- Ga3AlAs4 in Amm2, no. 38, P = 8 GPa: GFN1-xTB (tight binding) lowest zone-center optical phonon frequency (negative if imaginary) 12.51 cm⁻¹
- NiAs-type titanium monosulfide, +0.75% biaxial strain parallel to (0001): PET-OMAD-S (machine-learned potential) V/N 14.4 Å³ per atom; vs expt.: unstrained TiS (P63/mmc): volume = 15.18 Å³/atom (diffraction)
- Mg3ZnO4 in P4/mmm, no. 123, uniaxial strain ∥ [001]: -2.4%: vdW-DF-cx V/N 9.6 Å³ per atom
- Cs2CoSe2 in Ibam, no. 72, +1.6% biaxial strain parallel to (100): PBEsol (remark: not the ground state) V/N 34.0 Å³ per atom
- Na2CO3 in C2/m, +2.4% biaxial strain in the (001) plane: PBE V/N 12.3 Å³ per atom; vs expt.: unstrained Na2CO3 (C2/m): volume = 11.39 Å³/atom (110 K, diffraction)
- cubic BaF2 in Fm-3m, -0.8% uniaxial strain along [111]: LDA theoretical E_g^dir 6.408 eV; vs expt.: unstrained BaF2 (Fm-3m): smallest direct gap = 11.0 eV (far-UV reflectance)
- Ca3Al2N4 in C2/c, -1% uniaxial strain along [001]: HSE06@PBE theoretical band gap E_g 3.95 eV
- TaW4 in Fmmm, no. 69: WC (remark: doubtful: it includes the strain energy of another functional's geometry) ΔE_f -0.05 eV atom⁻¹
- RhCuAl in Pmmm, no. 47, fixed CoCuAl cell: PBE near-Fermi-level density of states (DOS, window half-width ≈ 0.2 eV) 0.791 states/eV per atom
- Ta5P6 in P63/mcm, no. 193, uniaxial strain ∥ [11-20]: +2%: PET-OMat-S (machine-learned potential) V/N 16.9 Å³ per atom
- YbCrMnBi2 in P3m1, no. 156, +2% biaxial strain parallel to (0001): PBE out-of-plane strain normal to (0001) -1.954 %
- Hf2ZrFe6Ni3 in R-3m, no. 166: PBE net spin moment 0.97 μB per atom